DFT results

Formula  Symmetry  System  Theory  Remark  Result  experimental value
In2Al3P5  R3m  +1.5% biaxial strain in the (10-10) plane, other dimensions held  PBEsol  -  hole effective mass (harmonic mean over directions) 0.288 m_e; ΔE vs. the undeformed cell 5.607 meV per atom; average of the two in-plane principal stresses (tension taken as positive) 2.628 GPa  -
ZrIrCuAl  F-43m  -  HLE17  -  theoretical band-gap energy 0.00 eV  -
Mo  Im-3m, cubic  biaxial ε_∥ = -2.25%, (111) plane  LDA  -  N(E) within ~0.2 eV of E_F 0.625 states/eV per atom; mean carrier speed at the Fermi energy 8.020 10⁵ m/s  -
CoNi3Pt4  I4/mmm, tetragonal  -  MS0  -  net magnetization 0.81 μB per atom  -
Ga4C2SSe  I-4, tetragonal  at the lattice parameters of Al4C2SSe  r2SCAN  -  elastic constant C13 101.2 GPa; elastic constant C33 185.7 GPa; elastic constant C44 97.53 GPa; Poisson's ratio (Hill) 0.269; aggregate compressional wave velocity V_P 6.399 km s⁻¹; polycrystalline transverse sound velocity 3.595 km s⁻¹  -
HfPdCu  I4mm, tetragonal  biaxial ε_∥ = -1%, (110) plane  r2SCAN+D3(BJ)-ATM  -  volume per atom 15.6 Å³/atom  -
NiAg3Cu4  Pmm2  -  PET-OMat-S (machine-learned potential)  -  bulk elastic modulus 122 GPa  -
ZrVS2Se2  P-3m1, trigonal  -  r2SCAN+rVV10  -  N(E) within ~0.2 eV of E_F 0.297 states/eV per atom; degree of spin polarisation around E_F 78.49 %; max. atomic spin moment m_s 1.372 Bohr magnetons  -
W3Pd2  I4/mmm, tetragonal  -  PBEsol  -  enthalpy of formation 0.09 eV/atom  -
1T-NbTe2  -  -0.8% strain applied along the [11-20] axis  HISS  -  theoretical band-gap energy 0.00 eV  unstrained NbTe2 (C2/m): band gap 0 eV (a metal, no gap)
TiCu2  Cmcm, orthorhombic  +1.5% axial strain along [001] at fixed cross-section  HSE06  -  N(E) within ~0.2 eV of E_F 0.189 states/eV per atom; ΔE vs. the undeformed cell 2.233 meV per atom; uniaxial tensile stress (negative in compression) 3.618 GPa  -
MgLa2CrO6  R-3, rhombohedral  biaxial ε_∥ = -1.6%, (0001) plane  MACE-MPA-0 (machine-learned potential)  -  ΔE vs. the undeformed cell 6.336 meV per atom; average of the two in-plane principal stresses (tension taken as positive) -5.275 GPa  -
D03 Mn3Ga  -  -  r2SCAN  not the ground state  N(E) within ~0.2 eV of E_F 0.569 states/eV per atom; mean carrier speed at the Fermi energy 3.535 10⁵ m/s; degree of spin polarisation around E_F 26.41 %; G_Hill 52.76 GPa; isotropic Young's modulus in the Voigt–Reuss–Hill (VRH) scheme 137.3 GPa; max. atomic spin moment m_s 3.427 Bohr magnetons  Mn3Ga (D0_22, I4/mmm): ordered moment 3.29 μB (for Mn, 2b site, total magnitude, tilted 21 deg from c-axis, neutron diffraction)
AgCoI4  C2, monoclinic  -  PBEsol  -  max. atomic spin moment m_s 2.180 Bohr magnetons  -
FeCoCd  P3m1  on the lattice of FeCoIn  PBEsol  -  mean nearest-neighbour distance 2.544 Å; ⟨d⟩ from the Cd site to its 14 NNs 2.780 Å  -
MnPd2Al  P4/mmm, tetragonal  -  vdW-DF2  not the ground state  N(E) within ~0.2 eV of E_F 0.586 states/eV per atom; mean carrier speed at the Fermi energy 3.207 10⁵ m/s; degree of spin polarisation around E_F -61.19 %; max. atomic spin moment m_s 3.656 Bohr magnetons  MnPd2Al (cubic, Pm-3m): ordered moment 4.4 μB (for Mn, 4.2 K)
LiAg2TaSe4  C2, monoclinic  -  HSE06  -  theoretical band-gap energy 0.00 eV  -
Sc3Rh2Pt  P4/mmm, tetragonal  -  PET-OMAD-S (machine-learned potential)  -  elastic constant C44 59.05 GPa; Poisson's ratio (Hill) 0.371; aggregate compressional wave velocity V_P 4.623 km s⁻¹; polycrystalline transverse sound velocity 2.091 km s⁻¹; Debye characteristic temperature from elastic data 275.6 K  -
V3Si5C8  P3m1, trigonal  -  r2SCAN  -  N(E) within ~0.4 eV of E_F 0.317 states/eV per atom; degree of spin polarisation around E_F 63.54 %; max. atomic spin moment m_s 0.999 Bohr magnetons  -
BaNiO2  Cmcm, orthorhombic  biaxial ε_∥ = +1.6%, (100) plane  rigid-ion Morse (force field)  doubtful: it relaxed to a cell whose proportions differ from the given one's by over 8%  volume per atom 17.7 Å³/atom  unstrained BaNiO2 (Cmcm): volume 15.58 Å³/atom (diffraction)
Hf2Co4MgZn  Amm2, orthorhombic  -  HISS  -  theoretical band-gap energy 0.00 eV  -
SnO  Pmn21  -1.5% biaxial strain in the (100) plane, other dimensions held  r2SCAN+rVV10  -  effective mass of electrons 0.32 m_e  -
YBa2Ag3O6  P4/mmm  at 8 GPa  PBEsol  -  N(E) within ~0.4 eV of E_F 0.101 states/eV per atom  -
BaAuSeF  P4/nmm  -  LDA  -  volume per atom 20.6 Å³/atom  -
Sc2PdAl4Ge2  I4/mmm, tetragonal  -  PBEsol  -  enthalpy of formation -0.62 eV/atom  -
SnGe3S4  Pmmm, orthorhombic  -  HSE06  doubtful: it includes the strain energy of another functional's geometry  enthalpy of formation -0.14 eV/atom  -
Sn3Bi4  P-43m, cubic  under 2 GPa  SCAN  -  N(E) within ~0.2 eV of E_F 0.154 states/eV per atom  -
As2S2Se  R-3m, rhombohedral  -  LDA  -  enthalpy of formation -0.25 eV/atom  -
Ni6Cu2Sn4BiSb  P1, triclinic  -  r2SCAN  -  volume per atom 17.0 Å³/atom  -
Rh4Au2Ni5  P-1, triclinic  at the lattice parameters of Co2Rh4Ni5  r2SCAN  -  N(E) within ~0.4 eV of E_F 1.108 states/eV per atom; degree of spin polarisation around E_F -27.91 %; max. atomic spin moment m_s 0.762 Bohr magnetons  -
AgZnAlSe3  Cm, monoclinic  Cm ordering, 71% unlike pairs  PBEsol  -  volume per atom 23.5 Å³/atom  -
C6H4BrNO3  P2_1/c, monoclinic  under 2 GPa  r2SCAN+rVV10  -  volume per atom 10.4 Å³/atom  C6H4BrNO3 (P21/c) at ambient pressure: volume 12.58 Å³/atom (293 K, diffraction)